Ti2RuRh (space group Fm-3m); RPA@r2SCAN; formation energy from the elements -0.73 eV/atom
Na₂HOCl (space group P2₁/m, #11); HSE06; calculated minimum direct band gap 5.656 eV
LiTiPdIn intermetallic (space group F4̄3m, #216); SevenNet-l3i5 (machine-learned potential); polycrystalline longitudinal sound velocity 4.411 km s⁻¹; speed of sound (shear waves, polycrystal) 1.947 km s⁻¹; ΘD (elastic) 258.8 K
SrRhGa₆ intermetallic (space group P4/mmm, #123); PET-MAD-S 1.6 (machine-learned potential); cell volume per atom 19.0 Å³/atom
W₂Nb₂CN₃ (space group P3m1, #156); PBEsol+DMFT; largest long-lived d-shell local moment in the paramagnetic state 0.082 μB; max. d-shell μ_inst 1.650 μB; quasi-particle mass in units of the bare band mass 1.065
nickel silicide NiSi (space group Immm, #71); PBEsol; minimum optical phonon frequency ω_min at the Γ point (imaginary modes negative) -71.64 cm⁻¹
Ti₂TaRh intermetallic (space group P4/mmm, #123); PBEsol; cell volume per atom 15.6 Å³/atom
MgNi2In (space group P63/mmc); r²SCAN; E − E(Fm3̄m) 30.99 meV atom⁻¹
NbN (space group Pm-3m), on the lattice of NbO; SevenNet-0 (machine-learned potential) (remark: without LO-TO splitting); maximum zone-center phonon frequency (no LO-TO splitting) 251 cm⁻¹
ordered Mg₀.₅Zn₀.₅O (space group I4₁/amd, #141), biaxially strained by -0.75% in the (001) plane; MGGAC; calculated minimum direct band gap 4.184 eV [expt.: Mg0.5Zn0.5O (alloy, P63mc): band gap = 4.5 eV (film)]
ordered Sn₀.₃₇₅Ge₀.₆₂₅ (space group P4̄m2, #115); HISS (remark: doubtful); calculated minimum direct band gap 0.320 eV
ordered Sr₀.₅Ca₀.₅O (space group I4₁/amd, #141), +3% uniaxial strain parallel to [110]; PBEsol; cell volume per atom 15.5 Å³/atom